Simulation summary

Sc5CuS8 [F-43m]; B1WC; calculated energy band gap 2.1 eV
trigonal TiAs₂O₆H₂ [P3̄, #147]; rVV10; calculated energy band gap 2.6 eV
SrCaRu2P2 [Imma]; optB88-vdW; calculated energy band gap 0.0 eV
Cu2MgSiSe2Te2 [Fmm2]; revTPSS; calculated energy band gap 0.7 eV
trigonal Se [P3121], +4.5% biaxial strain in the (0001) plane, other dimensions held; r²SCAN+D3(BJ); calculated energy band gap 1.3 eV; vs lab value: unstrained Se (hexagonal, P3121): band gap 1.79 eV (polycrystal, 298 K, indirect, from fit to absorption edge, photovoltaic absorption edge)
tetragonal CuAl₂BiSe₂ [I4̄m2, #119]; DFT-HSE06; calculated energy band gap 0.6 eV
vacancy-ordered double perovskite Cs₂ZrBr₆; DD-r²SCANH; calculated energy band gap 5.4 eV; vs lab value: Cs2ZrBr6 (Fm-3m): optical gap 3.76 eV (nanostructure, UV-visible absorption onset)
RuPd5 [P-62m], +3% uniaxial strain along [11-20]; DFT (LDA); calculated energy band gap 0.0 eV
rhombohedral ZnSiN₂ [R3m, #160]; PBEsol0; calculated energy band gap 2.8 eV
rhombohedral NaNCO [R3m, #160], at 7.5 GPa; DFT-PBEsol; calculated energy band gap 4.5 eV
rhombohedral Hf₂Ti₂Ru [R3̄m, #166], on the lattice of Ti2Nb2Ru; DFT-HSE06; calculated energy band gap 0.0 eV
rhombohedral Sc₂PC [R3̄m, #166], on the lattice of Sc2PO; DFT (LDA); calculated energy band gap 0.0 eV
hexagonal GeC [P6₃mc, #186], on the lattice of SiC; DFT-HSE06; calculated energy band gap 3.2 eV
VPbO2 [R-3m], +2% uniaxial strain along [11-20], other dimensions held; PBEsol+DMFT; calculated energy band gap 0.0 eV
CuGa3P2Se2 [P-4m2]; DFT-HSE06; calculated energy band gap 1.6 eV
tetragonal Ti₃Ir₂Pt [P4/mmm, #123], +1.2% biaxial strain in the (001) plane; HISS+SOC; calculated energy band gap 0.0 eV